DFT results

Calculations on a neutral Ge antisite on the Te site (site 10 of 10) in Ge₄Bi₃InTe₁₀ (space group Pm, no. 6) (36 atoms/cell) with DFT (r2SCAN) (remark: doubtful: the average over energy may be far from the value at the Fermi level itself, and can even change the other way) yield a density of states N(E) averaged over approximately EF ± 0.4 eV of 0.254 states/eV per atom. Calculations on Ru substituting for Ir in rutile IrO₂ (1-in-8 replacement) with DFT-PBEsol yield a density of states N(E) averaged over approximately EF ± 0.4 eV of 0.466 states/eV per atom. With HSEsol, we obtain for a neutral Ag-site vacancy (site 2 of 3) in ordered SrAg₂Sn₀.₅Ge₁.₅ (space group P-4m2, no. 115) (30 atoms/cell) a density of states N(E) averaged over approximately EF ± 0.4 eV of 0.402 states/eV per atom. Calculations on a neutral Nb-site vacancy in ordered Ta₀.₆Nb₀.₄ (space group I4/mmm, no. 139) (25 atoms/cell) with GAM yield a density of states N(E) averaged over approximately EF ± 0.4 eV of 1.387 states/eV per atom. Calculations on a neutral Ga antisite on the Au site (9-fold site) in Au₈Ag₃Ga₂ (space group Cmmm, no. 65) (26 atoms/cell) with DFT (r2SCAN) yield a density of states N(E) averaged over approximately EF ± 0.4 eV of 0.315 states/eV per atom. With DFT (LDA), we obtain for AgPtAu₂Al₄ (space group P2₁, no. 4) a density of states N(E) averaged over approximately EF ± 0.4 eV of 0.187 states/eV per atom. With r2SCAN+D3(BJ), we obtain for a neutral O interstitial defect in SrAg₄Ge₂ (space group P2/m, no. 10) (28 atoms/cell) a density of states N(E) averaged over approximately EF ± 0.4 eV of 0.320 states/eV per atom. With hybrid DFT (HSE06), we obtain for vanadium substituting for Au in β-Ti₃Au (space group Pm-3n, no. 223) (1-in-8 replacement) a density of states N(E) averaged over approximately EF ± 0.4 eV of 0.791 states/eV per atom. Calculations on V4MoSn (space group Amm2) with mBEEF yield a density of states N(E) averaged over approximately EF ± 0.4 eV of 0.875 states/eV per atom. With DFT (r2SCAN), we obtain for Co₅IrPd₆ (space group P3m1, no. 156) (middle dopant pair) a density of states N(E) averaged over approximately EF ± 0.4 eV of 0.815 states/eV per atom, a spin polarisation near the Fermi level of -58.34 %, a net spin magnetization integrated over the cell of 26.2 Bohr magnetons, a highest spin magnetic moment among all atomic sites of 2.204 Bohr magnetons and a defect–defect interaction energy (negative if attractive) of -0.087 eV. Calculations on a neutral Ti antisite on the Ni site in Ti₂PtNiCu₂Al₂ (space group P-4m2, no. 115) (32 atoms/cell) with DFT-PBEsol yield a density of states N(E) averaged over approximately EF ± 0.4 eV of 0.579 states/eV per atom, a spin polarisation near the Fermi level of -2.34 %, a net spin magnetization integrated over the cell of 2.708 Bohr magnetons and a highest spin magnetic moment among all atomic sites of 1.010 Bohr magnetons. Calculations on La₂RhBi₄ (space group P-4m2, no. 115) with TM yield a density of states N(E) averaged over approximately EF ± 0.4 eV of 0.712 states/eV per atom. Calculations on Bi substituting for Te (site 1 of 3) in ordered In₂S₀.₅SeTe₁.₅ (space group Cm, no. 8) (1-in-9 replacement) with SOGGA yield a density of states N(E) averaged over approximately EF ± 0.4 eV of 0.307 states/eV per atom. With hybrid DFT (HSE06), we obtain for ScHfCoZn (space group P4mm, no. 99) (remark: doubtful: the cell isn't fully relaxed) a density of states N(E) averaged over approximately EF ± 0.4 eV of 0.457 states/eV per atom, a spin polarisation near the Fermi level of 16.12 % and a highest spin magnetic moment among all atomic sites of 1.771 Bohr magnetons. Calculations on a neutral Ca-site vacancy in CaAuBi (space group Cmc2₁, no. 36) (24 atoms/cell) with hybrid DFT (HSE06) (remark: doubtful: the average over energy may be far from the value at the Fermi level itself, and can even change the other way) yield a density of states N(E) averaged over approximately EF ± 0.4 eV of 0.208 states/eV per atom. With r2SCAN+SOC, we obtain for La substituting for Ba in BaYB₁₂ (space group Fm-3m, no. 225) (1-in-4 replacement) a density of states N(E) averaged over approximately EF ± 0.4 eV of 0.092 states/eV per atom. Calculations on CoAl6 (space group P-1) with DFT (r2SCAN) yield a density of states N(E) averaged over approximately EF ± 0.4 eV of 0.388 states/eV per atom. Calculations on Ni2ZrGe2 (space group I4/mmm) with BEEF-vdW yield a density of states N(E) averaged over approximately EF ± 0.4 eV of 0.649 states/eV per atom. With DFT (r2SCAN), we obtain for RuMn₃S₆ (space group R-3, no. 148) (remark: not the ground state) a density of states N(E) averaged over approximately EF ± 0.4 eV of 0.426 states/eV per atom, a spin polarisation near the Fermi level of 86.77 % and a highest spin magnetic moment among all atomic sites of 3.921 Bohr magnetons. Calculations on a neutral H interstitial defect in Pt₃B (space group P222₁, no. 17) (32 atoms/cell) with optB88-vdW yield a density of states N(E) averaged over approximately EF ± 0.4 eV of 0.431 states/eV per atom. Calculations on PtCuBi₂ (space group P-3m1, no. 164) with optB88-vdW yield a density of states N(E) averaged over approximately EF ± 0.4 eV of 0.406 states/eV per atom. Calculations on Ag substituting for Cu in ScAuCuGa (space group F-43m, no. 216) (1-in-8 replacement) with DFT (r2SCAN) yield a density of states N(E) averaged over approximately EF ± 0.4 eV of 0.337 states/eV per atom. With DFT-PBEsol, we obtain for a neutral Al antisite on the Cu site in Cu₃Al (space group P6₃/mmc, no. 194) (24 atoms/cell) a density of states N(E) averaged over approximately EF ± 0.4 eV of 0.298 states/eV per atom. With r2SCAN+rVV10, we obtain for L21 Co₂FeSi a density of states N(E) averaged over approximately EF ± 0.4 eV of 0.308 states/eV per atom, a spin polarisation near the Fermi level of -7.72 % and a highest spin magnetic moment among all atomic sites of 3.126 Bohr magnetons. Measurements on it find an ordered moment of 2.6 μB (L2_1 full Heusler, for Fe, 300 K, XMCD at L2).